Computed values

1. RbCdBr3 [Pm-3m]: r²SCANh calculated lowest direct bandgap 2.700 eV
2. Hf3N4 [#220]: LDA calculated electronic band gap 1.7 eV; vs experimental value: Hf3N4 (cubic Th3P4 type, I-43d): band gap 1.8 eV (nearly direct; spectroscopy combined with theory, soft X-ray spectroscopy)
3. MnPTe3, sheet, -1.5% biaxial strain in its plane: PBEsol E_vac − E_F 4.2 eV
4. Zn8Se2Te3S3 [#6]: HSE06@PBE calculated lowest direct bandgap 1.711 eV
5. Li2VNbSe6 [#83], with the lattice vectors of Li2TaNbSe6: PBE D(E) averaged from about 0.2 eV below to about 0.2 eV above E_F 0.432 states/eV per atom, spin polarization near E_F 15.66 %, maximum local spin moment 0.365 μ_B
6. Al3NAs2 [#119]: PBEsol Debye temperature derived from elastic moduli 444.2 K
7. CdPbO2, 2D slab, under an in-plane biaxial strain of -2%: PBEsol (remark: doubtful) EA 2.6 eV
8. rock salt GeS: PBEsol lattice parameter a 5.331 Å, mass per unit volume 4.588 g/cm³, mean NN distance 2.666 Å; vs experimental value: GeS (amorphous): density 3.31 g/cm³
9. ScCu3Se3 [#148], pressure: 15 GPa: r2SCAN direction-averaged hole mass m_h (harmonic mean) 0.320 mₑ
10. CsLiTeO4 [#82]: PBE bulk elastic modulus 23 GPa
11. anatase TiO2 [I41/amd], -2% biaxial strain in the (110) plane: PET-OMat-S (machine-learned potential) volume 12 A^3/atom; vs experimental value: unstrained TiO2 (I41/amd): volume 11.36 Å³/atom (diffraction)
12. Fe3Co3Pt2 [Pmmm], +2.25% uniaxial strain along [100], other dimensions held: PBEsol D(E) averaged from about 0.2 eV below to about 0.2 eV above E_F 0.987 states/eV per atom, spin polarization near E_F -60.95 %, maximum local spin moment 2.817 μ_B
13. AlCdInO4 [R3m]: PBEsol volume 12 A^3/atom
14. MgZnO2 [Pmmn], -2% biaxial strain in the (010) plane: rigid-ion Morse (force field) ΔE vs. the undeformed cell 8.708 meV/atom, half-trace of the in-plane stress tensor (compression negative) -7.910 GPa
15. GeSiO4 [#173], -2% (0001) biaxial strain: PBE relative change in the (0001) interplanar spacing 0.620 %
16. CsCu2Cl3 [Cmcm]: PBEsol ΔH_f -1.0 eV/atom
17. CoNiAl2 [#10], -1.5% (010) biaxial strain: PBEsol largest Al–ligand distance in the first coordination shell 2.732 Å, relative change in the (010) interplanar spacing 1.378 %
18. Cs2Pb2ClBr5 [Fmm2]: SevenNet-l3i5 (machine-learned potential) volume 41 A^3/atom
19. CrMoN2 [P63/mmc], +1.2% biaxial strain in the (0001) plane: CHGNet 0.3.0 (machine-learned potential) ΔE vs. the undeformed cell 4.024 meV/atom, half-trace of the in-plane stress tensor (compression negative) 5.513 GPa
20. CoNi3Ge2Si2 [#6]: PBE ΔH_f -0.4 eV/atom
21. WO3 [#63], -3% axial strain along [100] at fixed cross-section: PBE (remark: doubtful) lowest zone-center optical phonon frequency (negative if imaginary) -64.49 cm⁻¹
22. WMo2ReS8 [#156], shear strain of +4.5% between the [1-100] and [11-20] directions: PBE+D3(BJ) D(E) averaged from about 0.4 eV below to about 0.4 eV above E_F 0.257 states/eV per atom, ΔE vs. the undeformed cell 8.488 meV/atom, shearing stress (τ) 3.436 GPa
23. LaRu2Si2 [#139]: PBEsol D(E) averaged from about 0.2 eV below to about 0.2 eV above E_F 0.442 states/eV per atom
24. Fe3Co2Pd [#65]: PBE D(E) averaged from about 0.2 eV below to about 0.2 eV above E_F 0.947 states/eV per atom, spin polarization near E_F -72.12 %, maximum local spin moment 2.943 μ_B